First-principles data

Within PBE+D3(BJ), monoclinic Sn3S4Se2 (Cm, #8) ((001) biaxial strain, ε = -1.5%) is found to have a unit-cell parameter a of 19.05 Å, a lattice parameter b of 3.671 Å, a c lattice constant of 5.965 Å, a volumetric mass density of 5.115 g cm⁻³, a mean NN distance of 2.600 Å and a min. Se–1NN distance of 2.674 Å.
Within SevenNet-l3i5 (machine-learned potential), rhombohedral CePbAl2O6 (R32, #155) is found to have a volume of 11 A^3/atom.
orthorhombic HfGeSi2O8 (Imm2, #44) ((001) biaxial strain, ε = -1%) was studied in PET-MAD-S 1.6+D3(BJ) (machine-learned potential), where its volume equals 9 A^3/atom.
orthorhombic TiTa2NbAl12 (Pmmm, #47) was studied in PBE, where its volume equals 16 A^3/atom.
Within PBEsol, tetragonal CuIn5Se8 (P-42m, #111) is found to have a unit-cell parameter a of 5.759 Å, a c lattice constant of 11.44 Å, a volumetric mass density of 5.557 g cm⁻³ and a mean NN distance of 2.526 Å.
orthorhombic ordered Cd0.75Mg0.25Se (Cmmm, #65) was studied in PBEsol, where its volume equals 22 A^3/atom.
Within LAK, Ti2CO (R-3m) (+2% biaxial strain in the (11-20) plane, other dimensions held) is found to have a density of states within about 0.2 eV of the Fermi energy of 0.414 states/eV per atom.
Ni2PdIn3 (Cmmm) was studied in LDA, where its volume equals 17 A^3/atom.
Within PET-MAD-S 1.6 (machine-learned potential), rhombohedral ordered Sn0.375Si0.625 (R3m, #160) is found to have an E_f of 0.1 eV per atom.
Within PBEsol, AgInSn (Cm) (remark: doubtful) is found to have a density of states within about 0.2 eV of the Fermi energy of 0.350 states/eV per atom.
hexagonal MoReSe4 (P-6m2, #187) was studied in LDA, where its density of states within about 0.2 eV of the Fermi energy equals 0.623 states/eV per atom and its largest local magnetic moment (spin contribution) equals 0.000 Bohr magnetons.
α-cristobalite SiO2 (P41212) (+1% uniaxial strain along [110]) was studied in PBE (remark: without LO-TO splitting), where its highest optical phonon frequency at Γ equals 1175 1/cm. When unstrained SiO2 (P41212) is measured, the highest zone-centre phonon is 1196 cm⁻¹ (powder, infrared spectroscopy).
AlNi (P3m1) was studied in PBE, where its density of states within about 0.2 eV of the Fermi energy equals 0.594 states/eV per atom, its intraband plasma frequency ωp (isotropic average) equals 4.128 eV, its intraband plasma frequency ωp (E ∥ ab) equals 4.134 eV, its c-axis Drude plasma frequency equals 4.117 eV, its product of resistivity and electron mean free path, averaged over directions equals 12.49 10⁻¹⁶ Ω m² and its bulk resistivity × MFP, basal plane equals 11.51 10⁻¹⁶ Ω m².
Within PBEsol, orthorhombic VNbSe4 (Cmmm, #65) is found to have a volumetric mass density of 6.013 g cm⁻³, a mean NN distance of 2.456 Å, a unit-cell parameter a of 8.668 Å, a lattice parameter b of 8.734 Å, a c lattice constant of 3.354 Å and a mean distance between the selenium site and the 3 closest atoms of 2.492 Å.
B1 CdS (relaxed from the rocksalt structure) was studied in GW (G₀W₀@PBE), where its calculated energy band gap equals 0.9 eV. Measurements on CdS (phase not stated) find a band gap of 2.4 eV (bulk crystal).
Within PET-MAD-S 1.6 (machine-learned potential), Zn3SiTe (Pmmm) (remark: doubtful: it relaxed to a cell whose proportions differ from the given one's by over 8%) is found to have a VRH shear modulus G of 17.87 GPa and a polycrystalline Young's modulus (Hill) of 47.56 GPa.